Computed values

NiTa₂As [P2₁/m, no. 11] by r2SCAN => formation energy per atom -0.45 eV atom⁻¹
Ga₂Co₂₁B₆ [Fm3̄m, no. 225] by r2SCAN => cell parameter a 10.39 Å, ρ 8.526 g/cm^3, mean NN distance 2.104 Å, shortest center-to-vertex distance in the B coordination polyhedron 2.046 Å, longest B–neighbour distance in the first coordination sphere 2.093 Å
TaCoIr [Pmmm] by r2SCAN => D(E) averaged from about 0.4 eV below to about 0.4 eV above E_F 0.566 states/eV per atom
C₂₄H₂₈N₂O₄ [C2/c, no. 15], at a pressure of 2 GPa by rVV10 => V/N 8.1 Å³ per atom; vs measured: C24H28N2O4 (C2/c) at ambient pressure: volume 9.47 Å³/atom (173 K, diffraction)
Al₅Ni₄Ta [P4/mmm, no. 123], biaxially strained by +1% in the (001) plane by r2SCAN => D(E) averaged from about 0.2 eV below to about 0.2 eV above E_F 0.385 states/eV per atom, strain energy E_s 1.405 meV/atom, average of the two in-plane principal stresses (tension taken as positive) 2.206 GPa
CuCoWTi [Pm, no. 6] by r2SCAN+rVV10 => net magnetization 0.18 μ_B/atom
MnFeCoPt [I-4m2] by LDA (remark: not the ground state; doubtful: it includes the strain energy of another functional's geometry) => formation energy per atom -0.01 eV atom⁻¹
CoRu [Pmma, no. 51], lattice fixed to that of RuIr by PBEsol => D(E) averaged from about 0.2 eV below to about 0.2 eV above E_F 1.425 states/eV per atom, avg. Fermi velocity v_F 2.628 10⁵ m/s, spin polarisation in the vicinity of the Fermi level 6.08 %, largest single-site spin moment (m_max) 1.265 μ_B